Computed values

When ScInSi2O7 (C2/m) is calculated with DFT-HSE06 (remark: doubtful: it includes the strain energy of another functional's geometry), the energy relative to the C2 order is -1.339 meV/atom.

Measurements on unstrained Fe2O3 (R-3c) find a volume of 10.06 Å³/atom (diffraction). We ran rigid-ion Morse (force field) on rhombohedral ferric oxide (Fe₂O₃) (R3̄c) (-0.8% (0001) biaxial strain) and found that its volume is 9.4 Å³/atom.

We ran DFT-PBEsol on SnGe2WO8 (Cmm2) and found that its volume is 10.8 Å³/atom.

We ran MACE-MPA-0 (machine-learned potential) on rhombohedral InGa₂AlSb₄ (R3m) and found that its elastic constant C44 is 19.27 GPa, its Poisson's ratio (Hill average) is 0.291, its Vickers hardness (empirical estimate) is 3.430 GPa, its longitudinal speed of sound in a polycrystal is 3.892 km/s, its transverse speed of sound in a polycrystal is 2.113 km/s and its elastic Debye temperature is 222.6 K.

In the lab, ScRe2 (P63/mmc) shows a band gap of 0 eV (MgZn2 type, a metal, no gap). We ran DFT-PBE on MgZn2-type ScRe₂ and found that its calculated band gap is 0.00 eV.

We ran DFT-PBE on CsCl-type NiMn (+2% (001) biaxial strain) and found that its net magnetic moment is 2.22 μB/atom.

We ran PBE+D3(BJ) on trigonal CaCd₂ZnO₄ (P3m1) (remark: doubtful: it includes the strain energy of another functional's geometry) and found that its formation energy is -1.57 eV/atom.

We ran EAM (force field) on L10 AuCu (P4/mmm) (-2% (001) biaxial strain) (remark: doubtful: it relaxed to a cell whose proportions differ from the given one's by over 8%) and found that its energy relative to the unstrained cell is 2.813 meV/atom and its mean in-plane stress, positive in tension is -1.741 GPa.

When HoRu2Sn2 (I4/mmm) is calculated with PET-OMat-S (machine-learned potential), the bulk modulus is 109 GPa.

Measurements on Ag (Fm-3m) find a volume of 16.87 Å³/atom (diffraction). We ran GFN1-xTB (tight binding) on cubic silver (Ag) (Im3̄m) and found that its volume is 19.1 Å³/atom.

We ran DFT-PBEsol on orthorhombic SnGe₉ (Imm2) (at 2 gigapascals) and found that its lattice constant a is 4.042 Å, its lattice constant b is 20.22 Å, its lattice constant c is 5.714 Å, its density is 5.495 g/cm³, its mean distance to the nearest neighbour is 2.454 Å and its shortest distance from Sn to its first shell of neighbours is 2.572 Å.

We ran DFT-PBE on a nanosheet of In₂Ga₂SSe₃ (-0.75% in-plane biaxial strain) (remark: doubtful) and found that its hole mass (harmonic mean over directions) is 2.952 m_e.